Crystal & Space group & Case & Theory & Remark & Cell volume per atom [Å³/atom] & measured \\
\hline
Mg4S2I3Br & Cm & - & rVV10 & - & 26.4 & - \\
VMn2 & Fd-3m & - & MACE-MPA-0 (machine-learned potential) & - & 11.7 & - \\
trigonal Pt4 Si5 V1 & #156 & (0001)-plane biaxial strain: +1.6% & DFT (PBEsol) & - & 16.3 & - \\
In2AlTe4 & I-4 & - & DFT (r2SCAN) & - & 36.5 & - \\
hexagonal Cu2 In3 Y3 & #189 & - & DFT (PBEsol) & - & 22.1 & - \\
trigonal As1 Ga6 P2 Sb3 & #156 & (0001)-plane biaxial strain: +1% & PET-MAD-S 1.6 (machine-learned potential) & - & 25.3 & - \\
TiVN2 & C2/m & +1.5% uniaxial strain along [001] & WC & - & 9.1 & - \\
rhombohedral Pt3 Se4 & #166 & under an applied pressure of 1 GPa & DFT (PBEsol) & - & 19.2 & - \\
cubic Hf3 N1 V1 & #221 & - & DFT (PBEsol) & - & 16.5 & - \\
tetragonal Ga2 Hf5 Ir1 & #139 & - & MACE-MPA-0 (machine-learned potential) & - & 19.1 & - \\
orthorhombic Mn3 Ni5 & #65 & - & PET-OMat-S (machine-learned potential) & - & 11.7 & - \\
orthorhombic Cd1 Hg3 Mg1 Se5 & #44 & under an applied pressure of 4.5 GPa & r2SCAN+D4 & - & 26.5 & - \\
trigonal C6 Hf1 Si2 Ti3 & #156 & uniaxial strain ∥ [11-20]: +1.6% & DFT (PBEsol) & - & 12.6 & - \\
BaCoZnAl & R3m & +4.5% biaxial strain in the (11-20) plane & CHGNet 0.3.0 (machine-learned potential) & - & 24.4 & - \\
tetragonal Cu1 In3 Nd1 & #107 & - & HSE12 & - & 23.3 & - \\
alpha-boric oxide & #152 & uniaxial strain ∥ [0001]: -3% & DFT (r2SCAN) & - & 8.9 & unstrained B2O3 (P3121): volume 9.05 Å³/atom (diffraction) \\
antiperovskite Lu₃AlC & - & - & DFT (r2SCAN) & - & 21.1 & - \\
Ruddlesden-Popper Ba₂ZrO₄ & - & - & vdW-DF2 & - & 18.0 & volume 17.16 Å³/atom (diffraction) \\
cubic Ba1 Bi1 O6 Sb1 Sr1 & #216 & - & DFT (r2SCAN) & - & 15.5 & - \\
TaNb2W3Al2 & C2 & - & PET-OMAD-S (machine-learned potential) & - & 16.1 & - \\
trigonal Ag1 Sc1 Te2 & #156 & - & DFT (PBEsol) & - & 28.0 & - \\
rhombohedral Bi1 I6 In1 K2 & #146 & - & DFT (PBEsol) & - & 45.3 & - \\
SrLaVO4 & I4mm & - & DFT (PBEsol) & - & 13.1 & - \\
tetragonal Cu4 O3 & #141 & uniaxial strain ∥ [100]: +1.5% & DFT (PBEsol) & doubtful & 11.8 & unstrained Cu4 O3 (I41/amd): volume 12.09 Å³/atom (diffraction) \\